Calculated properties

At the WC level, hexagonal ZrO shows a DOS within ~0.2 eV of E$_{F}$ of 0.052 states/eV per atom.

At the rVV10 level, C$_{4}$H$_{5}$N$_{3}$O$_{2}$ (P1) shows a mean atomic volume of 9.3 Å^3/atom. Experiment gives it a volume of 9.69 Å³/atom (105 K, diffraction).

According to HSE06 hybrid DFT, LT-TiPtGe has a theoretical band gap of 1.65 eV.

According to GGA-PBEsol, Cd$_{4}$Pd$_{2}$GaAl (P-6m2) (under biaxial strain of -2.4% in the (0001) plane) (remark: doubtful) has a strain energy per atom of 14.11 meV/atom.

According to PET-OMat-S (machine-learned potential), Cr$_{4}$AgZnS$_{8}$ (F-43m) has a bulk modulus of 82 GPa.

At the BEEF-vdW level, Fe$_{3}$Ir (P4/mmm) shows a second-order elastic constant C$_{12}$ of 90.09 GPa, a second-order elastic constant C$_{13}$ of 156.2 GPa, a second-order elastic constant C$_{33}$ of 277.1 GPa, a second-order elastic constant C$_{44}$ of 128.9 GPa, a largest local spin magnetic moment μ$_{spin}$ of 2.803 μB and an isotropic Poisson ratio (VRH) of 0.296.

According to SOGGA11, MnIrCoSn (F-43m) has a minimum optical phonon frequency ω$_{min}$ at the Γ point (imaginary modes negative) of 147.9 cm⁻¹.

At the HSE06 hybrid DFT level, Pb6SSeTe4 (Cm) shows a mean atomic volume of 32.6 Å^3/atom.

According to HSE06 hybrid DFT, Na4BaAs2 (R-3m) (+3% biaxial strain in the (10-10) plane) has a theoretical band gap of 0.99 eV.

At the r²SCAN+D3(BJ)-ATM level, C$_{12}$H$_{16}$CdN$_{2}$O$_{8}$ (C2/m) (3 GPa) (remark: doubtful) shows a reciprocal of the direction-averaged inverse hole effective mass of 2.902 mₑ.

According to GGA-PBEsol, CoPd (R-3m) (6 GPa) has a DOS within ~0.2 eV of E$_{F}$ of 1.055 states/eV per atom, an avg. Fermi velocity v$_{F}$ of 3.665 10⁵ m/s, a DOS spin polarization near E$_{F}$ of -73.02 %, a largest local spin magnetic moment μ$_{spin}$ of 1.860 μB, a MAE (positive for easy axis) of 0.137 meV/atom and a magnetocrystalline anisotropy constant K (K > 0 for an easy axis) of 1.765 MJ/m³. In the lab, CoPd (phase not stated) at ambient pressure shows an ordered moment of 2 μB (for Co, neutron diffraction).

At the HSE06 hybrid DFT level, LaCuO$_{2}$ (P6$_{3}$/mmc) shows an a of 3.824 angstrom, a c lattice constant of 11.39 angstrom, a crystal density of 5.397 g/cm^3 and an average nearest-neighbor distance ⟨d$_{NN}$⟩ of 1.970 angstrom.

At the r2SCAN meta-GGA level, Ta6IrRh (Pm-3) shows a crystal density of 16.89 g/cm^3, an average nearest-neighbor distance ⟨d$_{NN}$⟩ of 2.643 angstrom, an a of 5.139 angstrom and a mean distance between the tantalum site and the 14 closest atoms of 2.986 angstrom.

At the DFT-LDA level, bcc Fe (Im-3m) (-2.4% uniaxial strain along [111], other dimensions held) shows an orbital magnetic moment of the most magnetic element of 0.054 μB, a strain energy per atom of 10.49 meV/atom and a σ (uniaxial, tension positive) of -12.98 GPa.

According to r2SCAN meta-GGA, Hf$_{5}$CN$_{4}$ (R-3m) has a crystal density of 13.65 g/cm^3, an average nearest-neighbor distance ⟨d$_{NN}$⟩ of 2.256 angstrom, an a of 3.212 angstrom, a c lattice constant of 39.23 angstrom and a mean distance between the hafnium site and the 6 closest atoms of 2.269 angstrom.

At the GGA-PBEsol level, Mn$_{4}$NiC$_{2}$As (P-6m2) (+1.6% biaxial strain parallel to (11-20), zero out-of-plane strain) shows an average nearest-neighbor distance ⟨d$_{NN}$⟩ of 2.104 angstrom, a shortest C–X distance (X in the first shell) of 1.947 angstrom and a longest C bond length in the first coordination shell of 1.997 angstrom.

According to PET-OMat-S (machine-learned potential), Cu$_{2}$ZnO$_{4}$ (I4$_{1}$/a) has a mean atomic volume of 10.1 Å^3/atom.

At the GGA-PBEsol level, Co$_{3}$Pt$_{2}$PdNi$_{2}$ (Pmmm) (ε_[001] = -1.2%, uniaxial) shows a theoretical band gap of 0.00 eV.

At the GGA-PBEsol level, AgSi$_{2}$AsP$_{2}$ (Cc) shows a mean atomic volume of 20.0 Å^3/atom.

At the HSE06 hybrid DFT level, Ti (Fm-3m) shows a DOS within ~0.2 eV of E$_{F}$ of 1.052 states/eV per atom, an avg. Fermi velocity v$_{F}$ of 4.345 10⁵ m/s, a VRH shear modulus G of 57.19 GPa, a VRH Young's modulus of 147.9 GPa, an isotropic Poisson ratio (VRH) of 0.293 and a v$_{L}$ (polycrystal) of 6.526 km s⁻¹. Measurements on Ti (P63/mmc) find a shear modulus of 44.8 GPa (polycrystal, annealed) and a longitudinal speed of sound of 6.1 km/s (isotropic). Measurements on Ti (hcp, P63/mmc) find a Young's modulus of 117 GPa and a Poisson's ratio of 0.34.

At the r2SCAN meta-GGA level, BaZnBi$_{2}$ (I4/mmm) shows a DOS within ~0.2 eV of E$_{F}$ of 0.132 states/eV per atom.

At the MACE-MPA-0 (machine-learned potential) level, CaScAu2Ge2 (P-3m1) (remark: without LO-TO splitting) shows a highest-frequency Γ mode without LO–TO splitting of 212 cm⁻¹.

At the rev-vdW-DF2 level, AsS (P6$_{3}$/mmc) (4.5 GPa) shows a mean atomic volume of 17.8 Å^3/atom. Measurements on AsS (P21/c) at ambient pressure find a volume of 24.96 Å³/atom (293 K, diffraction).

According to HSE06 hybrid DFT, CsPbBr$_{3}$ (P4/mbm) (ε_[001] = -1%, uniaxial) has a theoretical lowest direct bandgap of 2.522 eV, a reciprocal of the direction-averaged inverse hole effective mass of 0.220 mₑ, a strain energy per atom of 0.548 meV/atom and a σ (uniaxial, tension positive) of -0.414 GPa. Experiment gives unstrained CsPbBr3 (Pnma) a hole mass of 0.24 m_e (single crystal, angle-resolved photoelectron spectroscopy).